DFT results

formula, space group, system, observed, functional, remark, result
Y2PaPO4, R-3m, -, -, r2SCAN, -, volume 15 Å³ per atom
Ni3OsIr2Pt2, P4/mmm, (104) surface, -, "PET-MAD, on structures that it relaxed and DFT didn't", "on (104), nearest to Ir and Ni", "energy of N2's fragments side by side by a learned potential, which relaxed the structures 1.35 eV"
LaErCl6, P-3, (10-10) slab, -, r2SCAN+rVV10, -, adsorption energy of CO by the try's functional -0.52 eV
RhVO4, Pnma, -, -, r2SCAN, -, computed band gap 0.8 eV
Li3(SO4)Cl, P4/nmm, -, -, r2SCAN, -, magnetic moment 0.0 μB per atom
MgO, -, "ion: Mg, by: vacancy, directions: 1", -, "r2SCAN (on a learned potential's structures, which DFT didn't relax again where its forces were small, with any size correction from that potential's own relaxations)", -, migration barrier for Mg by vacancies 2.19 eV
gold deposited on the (100) surface of palladium at 290 K and 0.003 monolayers per second, -, -, -, PBE hop and exchange barriers with kinetic Monte Carlo, -, atoms swapped into the seed 0.0 %
HfIr2Pt, P4/mmm, -, -, r2SCAN, -, volume 15 Å³ per atom
B-doped Ta Σ5(210) grain boundary, -, -, -, VASP (PBEsol), -, boundary energy -0.212 J/m²; segregation energy of the least bound solute -2.66 eV; boundary expansion 0.431 Å
(NH4)2Zn2P6O18·8H2O, P-1, -, -, r2SCAN+rVV10, -, formation energy -1.5 eV per atom
CsN3, C2/m, -, -, r2SCAN+rVV10, -, volume 20 Å³ per atom
MgRh3Te6, R-3, -, -, r2SCAN, -, formation energy -0.5 eV per atom
La2Pd2Cd, P4/mbm, -, -, r2SCAN, -, density 8.10 g/cm³; energy above competing phases -21 meV/atom; cohesive energy 4.22 eV/atom; states at Fermi level 0.62 per eV per atom
demicheleite-(Cl) (BiSCl), Pnma, -, band gap = 1.89 eV (experimental value quoted from Springer Materials), r2SCAN+rVV10, -, computed least direct gap 2.22 eV
Pt3Ag-covered Pt(111) at P = 100 Pa and T = 350 °C, -, -, -, VASP (RPBE), -, lowest exchange energy with the second layer 0.05 eV; barrier of OH + H 0.79 eV; log10 of the cleaning time in seconds -1.85
YBi2O4Cl, P4/mmm, -, -, r2SCAN, -, magnetic moment 0.0 μB per atom
Rb2GeS3, C2/m, -, -, HSE06, -, computed band gap 3.4 eV
KCuTe, P6_3/mmc, -, -, r2SCAN+rVV10, -, density 4.56 g/cm³; energy above competing phases 2 meV/atom; cohesive energy 3.21 eV/atom
elpasolite Cs2LiYCl6, Fm-3m, start: r²SCAN, band gap = 7.5 eV (estimate from optical spectroscopy), G₀W₀@r2SCAN, -, least direct gap by G0W0 from r2SCAN 8.16 eV; excess of the least direct gap over the band gap by G0W0 from r2SCAN 0.00 eV
LaPtGe, Pmmn, -, -, r2SCAN, -, volume 22 Å³ per atom
ScMg3, P-3m1, -, -, r2SCAN, -, computed band gap 0.0 eV
Ga2SnO4Cl2, C2/m, -, -, r2SCAN+rVV10, -, density-of-states mass of the electrons 0.38 mₑ; electron mass in the lightest direction 0.31 mₑ; electron mass in the heaviest direction 0.49 mₑ; electrons' distance to the next band at their edge 3.05 eV; density-of-states mass of the holes 17.78 mₑ; hole mass in the lightest direction 6.43 mₑ
Ta4N5, I4/m, neutral nitrogen vacancy (VN), -, r2SCAN, -, change of the net moment by a vacancy 0.00 μB
Bi2MnO6, P312, "neutral oxygen vacancy (VO), O-rich", -, r2SCAN, -, formation energy 1.6 eV